First-principles data

| compound | space group | system | functional | volume [Å³/atom] | lab value |
|---|---|---|---|---|---|
| hafnium zirconate (HfZrO4) | P-4m2 | - | DFT (PBE) | 11 | - |
| high tridymite (silicon dioxide) | - | - | rVV10 | 17 | volume 15.23 Å³/atom (diffraction) |
| Mn6PbGaC2 | P4/mmm | - | SevenNet-0 (machine-learned potential) | 12 | - |
| NiAl6 | I4/mmm | - | MEAM (force field) | 15 | - |
| tungsten mononitride (WN) | P63/mmc | - | r2SCAN meta-GGA | 10 | WN (P-6m2): volume 10.23 Å³/atom (diffraction) |
| HfZr2Ta3N6 | Pmm2 | - | DFT (PBE) | 11 | - |
| Na2V3S6Te | P-62m | - | r2SCAN meta-GGA | 19 | - |
| MgCdZnO3 | P3m1 | - | SevenNet-0 (machine-learned potential) | 14 | - |
| Ga2AlN3 | P3m1 | +2% biaxial strain in the (0001) plane | PET-MAD-S 1.6 (machine-learned potential) | 11 | - |
| GeSnO4 | Pmmm | - | DFT (PBEsol) | 11 | - |
| Ge2CO2 | I-4m2 | +0.5% biaxial strain in the (001) plane | r2SCAN+D3(BJ) | 12 | - |
| Pb2SO5 | C2/m | - | PET-OMAD-S (machine-learned potential) | 16 | volume 15.61 Å³/atom (diffraction) |
| InB3P4 | P-43m | - | GFN1-xTB (tight binding) | 16 | - |
| dititanium nitride (Ti2N) | P-3m1 | - | SevenNet-0 (machine-learned potential) | 12 | Ti2N (I41/amd): volume 12.58 Å³/atom (diffraction) |
| scandium orthoaluminate (ScAlO3) | R3 | - | DFT (PBEsol) | 10 | ScAlO3 (Pnma): volume 9.30 Å³/atom (283 K, diffraction) |
| hexagonal copper monoselenide | - | - | PBE+D3(BJ) | 20 | volume 19.31 Å³/atom (diffraction) |